First-principles data

According to PET-OMat-S (machine-learned potential), HfMn6Sn6 (#191) (-0.75% uniaxial strain along [0001]) has a volume of 17.4 Å³ per atom. According to LDA, Cd5STe4 (#160) has a volume of 31.2 Å³ per atom. At the CHGNet 0.3.0 (machine-learned potential) level, VTaSe4 (Cmmm) (-0.75% uniaxial strain along [001]) shows a volume of 22.8 Å³ per atom. According to GFN1-xTB (tight binding), rock-salt VN (Fm-3m) (remark: doubtful: the cell's symmetry or starting geometry may have kept it from a lower structure) has a volume of 8.3 Å³ per atom. In experiments on it, the volume is 8.82 Å³/atom (293 K, diffraction). According to SCAN, Na3VAs2Cl2 (#42) (at 2 GPa) has a volume of 22.4 Å³ per atom. At the PBE level, LiPt (#187) shows a volume of 14.1 Å³ per atom. Experimentally, LiPt (P-6m2) has a volume of 13.62 Å³/atom (diffraction). At the PBEsol level, rutile-type CaBr2 (#136) (-1% uniaxial strain along [110]) shows a volume of 32.6 Å³ per atom. As measured, unstrained CaBr2 (Pnnm) has a volume of 32.74 Å³/atom (diffraction). According to PET-OMAD-S (machine-learned potential), Zr3TiN4 (#47) (-1.6% biaxial strain in the (010) plane) has a volume of 10.9 Å³ per atom. According to PBE+D3(BJ), Ga2PAs (P3m1) has a volume of 21.9 Å³ per atom. At the LDA level, Pb2C (#44) (at 4 GPa) shows a volume of 21.2 Å³ per atom. At the PBE level, AlIn2N3 (#164) shows a volume of 11.5 Å³ per atom. At the PET-OMAD-S (machine-learned potential) level, Cd2AsH (#123) shows a volume of 17.8 Å³ per atom. At the optB88-vdW level, C54 TiSi2 (-0.75% uniaxial strain along [100]) shows a volume of 14.4 Å³ per atom. In the lab, unstrained TiSi2 (Fddd) shows a volume of 14.14 Å³/atom (diffraction). At the PBEsol level, BaPtSn (#187) shows a volume of 28.7 Å³ per atom. According to PET-MAD-S 1.6 (machine-learned potential), NbSi7C8 (P3m1) (-1.5% biaxial strain in the (0001) plane) has a volume of 10.6 Å³ per atom. At the PET-OMat-S (machine-learned potential) level, PbZrNSb (P3m1) shows a volume of 24.4 Å³ per atom. According to MACE-MPA-0+D3(BJ) (machine-learned potential), ZrSn4S10 (#164) has a volume of 22.0 Å³ per atom. At the r2SCAN level, anti-Ruddlesden–Popper Ca4Bi2O shows a volume of 26.4 Å³ per atom. At the PET-MAD-S 1.6 (machine-learned potential) level, YSc3Al2N6 (#8) (-1.5% uniaxial strain along [001]) shows a volume of 11.3 Å³ per atom. According to PBEsol, Li2GaAlO4 (#7) (+3% biaxial strain in the (001) plane) has a volume of 10.9 Å³ per atom. According to revPBE, rocksalt LaAs (#225) has a volume of 30.6 Å³ per atom. In the lab, it shows a volume of 29.09 Å³/atom (diffraction). At the PBE level, AuSbS2 (#12) (at 4 GPa) shows a volume of 20.3 Å³ per atom. According to PET-OMAD-S (machine-learned potential), rock-salt CsCl (Fm-3m) (+1% biaxial strain in the (001) plane) has a volume of 41.6 Å³ per atom. Experiment gives unstrained CsCl (Fm-3m) a volume of 43.24 Å³/atom (diffraction). At the PBE level, PtAu (P4/mmm) shows a volume of 16.8 Å³ per atom.